Calculations on zircon-type YCrO4 with MS2 yield a ΔE_f of -2.7 eV atom⁻¹.
With r2SCAN, we obtain for Al (Fm-3m, cubic) a mean atomic volume of 16 Å³/atom. In experiments on Al (Fm-3m), the volume is 16.60 Å³/atom (diffraction).
With rVV10, we obtain for CuAs2O4 (P42/mbc, tetragonal) a spin contribution to the Cu magnetic moment of 0.62 μ_B.
With LDA, we obtain for FeB-type MnB a magnetic moment of 0.7 Bohr magnetons per atom. In the lab, it shows a net moment of 0.92 μB/atom (at 10 K, by vibrating-sample magnetometry, on a single crystal).
With SCAN, we obtain for B4C (Cm, monoclinic) an incompressibility of 250 GPa. Measurements on B4C (rhombohedral boron carbide, R-3m) find a bulk modulus of 243 GPa (single crystal, single-crystal synchrotron XRD in diamond anvil cell to 74 GPa).
Calculations on mullite-type Bi2Ga4O9 with RPBE yield a mean atomic volume of 14 Å³/atom. In the lab, Bi2Ga4O9 (Pbam) shows a volume of 12.95 Å³/atom (300 K, diffraction).
With SCAN, we obtain for LiIn (Fd-3m, cubic) an incompressibility of 37 GPa. Measurements on LiIn (Fd-3m) find a bulk modulus of 39 GPa (NaTl type).
Calculations on monoclinic HfO2 (P21/c, monoclinic) (on the r2SCAN structure) with G₀W₀@PBE yield a calculated E_g^dir of 6.03 eV. As measured, HfO2 (P21/c) has a smallest direct gap of 5.61 eV (monoclinic, powder, 300 K, diffuse reflectance).
Calculations on α-CoI2 (P-3m1) with PBE+U yield a length of lattice vector a of 4.087 Å and a c-axis lattice parameter of 7.622 Å. Experiment gives it a = 3.97 Å (CdI2 type).
With vdW-DF-cx, we obtain for hexagonal Laves phase YOs2 a magnetic moment of 0.0 Bohr magnetons per atom.
Calculations on CdI2-type MnI2 with BLYP (remark: it relaxed far from the starting structure; in its own antiferromagnetic order) yield a magnetic moment of 0.0 Bohr magnetons per atom.
With r2SCAN+D4, we obtain for tetragonal BaWO4 an incompressibility of 66 GPa. In experiments on BaWO4 (I41/a), the bulk modulus is 57 GPa.
Calculations on V6O13 (C2/m, monoclinic) with LDA yield a length of lattice vector a of 11.715 Å, a b of 3.610 Å, a c-axis lattice parameter of 9.891 Å and a unit-cell angle β of 100.88 degrees. Measurements on V6O13 (C2/m) find a = 11.922, b = 3.68, c = 10.138 Å (on the paper's own axes).
With r2SCAN, we obtain for Sr2Bi2O5 (Pnma, orthorhombic) a length of lattice vector a of 14.402 Å, a b of 6.183 Å and a c-axis lattice parameter of 7.670 Å. When it is measured, a = 14.307 Å (powder XRD, on the paper's own axes).
Calculations on L21 Pd2TiIn with vdW-DF-cx yield a spin contribution to the Ti magnetic moment of 0.00 μ_B.
Calculations on zircon-type LuVO4 with LDA yield a length of lattice vector a of 6.929 Å and a c-axis lattice parameter of 6.114 Å. In the lab, LuVO4 (I41/amd) shows a = 7.025, c = 6.235 Å (powder).
Calculations on Tl3CuNb2Se12 (P21/c, monoclinic) with RPBE (remark: it relaxed far from the starting structure) yield a calculated bandgap energy of 1.2 eV.
Calculations on BiO(IO3) (Pca21, orthorhombic) with r2SCAN+D4 yield a calculated E_g^dir of 3.10 eV.
With LDA, we obtain for fluorite-type SrCl2 (Fm-3m, cubic) an optical dielectric constant of 3.13. Experiment gives SrCl2 (Fm-3m) an electronic permittivity of 2.72 (fluorite, low temperature).
With HSE06, we obtain for RbBa2P5O15 (Pc, monoclinic) a ΔE_f of -2.6 eV atom⁻¹.
With vdW-DF3-opt2, we obtain for CoF2 (P42/mnm, tetragonal) (remark: in its own antiferromagnetic order) a magnetic moment of 0.0 Bohr magnetons per atom.
Calculations on c-ZrO2 with revPBE yield a ΔE_f of -3.2 eV atom⁻¹. In the lab, ZrO2 (baddeleyite, P21/c) shows a formation enthalpy of -258.2 kcal/mol.
Calculations on Cs2ZnGe3Se8 (P212121, orthorhombic) with B3LYP (remark: it relaxed far from the starting structure) yield a ΔE_f of -0.8 eV atom⁻¹.
With revPBE, we obtain for Cd4As2I3 (Pa-3, cubic) a mean atomic volume of 34 Å³/atom. As measured, Cd4As2I3 (Pa-3) has a volume of 30.46 Å³/atom (diffraction).